Computed values

1. SrCu2SnGeTe4(110) surface (Cm): r²SCAN+rVV10 surface energy per unit area 0.40 J m⁻²
2. Y2PaRu2 (Fdd2): linear response in r²SCAN electron-phonon coupling strength 1.06
3. La2TiO5 (Pnma): Boltzmann equation in the hybrid HSE06 proportion of lattice thermal conductivity due to interband phonon tunnelling at 300 K (Boltzmann transport, HSE06) 18.06 %, ratio of largest to smallest principal lattice thermal conductivity at 300 K from the phonon Boltzmann equation at the HSE06 level 2.64, κL along the lowest-κL direction (HSE06, 300 K) 2.00 W/m·K, average phonon linewidth-to-frequency ratio at 300 K from the Boltzmann transport equation with HSE06 4.05 %, HSE06-BTE ⟨κl⟩ at 300 K 3.18 W/m·K
4. BaCd2Sb2 (P63/mmc): r²SCAN bulk modulus K 40 GPa
5. V5Ge3N (P6_3/mcm): r²SCAN, from the Fermi surface ⟨ωp⟩ 1.92 eV
6. Cs2Er2WO4(AsO4)2 (P2_12_12_1): PBE0 ion-clamped dielectric constant 2.76
7. CdIn (R-3m): r²SCAN formation energy from the elements 0.03 eV atom⁻¹
8. NaCr(SeO3)2 (P3): r²SCAN+U shear elastic modulus 35 GPa, Young's modulus 83 GPa
9. Pd5InAs (P4/mmm): r²SCAN mass density 10.59 g cm⁻³, ΔE vs. competing phases -44 meV atom⁻¹, cohesive energy 4.21 eV atom⁻¹, density of states at the Fermi level 0.15 per eV per atom
10. rock salt CaTe (Fm-3m): r²SCANh volume per atom 32.5 Å3/atom; vs lab value: volume 31.93 Å³/atom (diffraction)
11. Ac2O2S (P-3m1): r²SCAN formation energy from the elements -3.41 eV atom⁻¹
12. ordered BeTe0.8Se0.2 (I-4), temperature: 300: r²SCAN+rVV10 lattice thermal conductivity along the most conductive direction at 300 K (BTE, r2SCAN) 40.81 W/m·K, isotopically pure average lattice thermal conductivity at 300 K (r2SCAN, BTE) 59.99 W/m·K, four-phonon (4ph) share of scattering among the phonons responsible for heat transport at 300 K from the Peierls–Boltzmann equation in r2SCAN 6.7 %, phonon mean free path at 50% cumulative lattice thermal conductivity at 300 K (BTE, r2SCAN) 171.1 nm, r2SCAN-BTE κl ∥ a at 300 K 40.34 W/m·K, b-axis κl at T = 300 K obtained by solving the BTE with the r²SCAN functional 40.34 W/m·K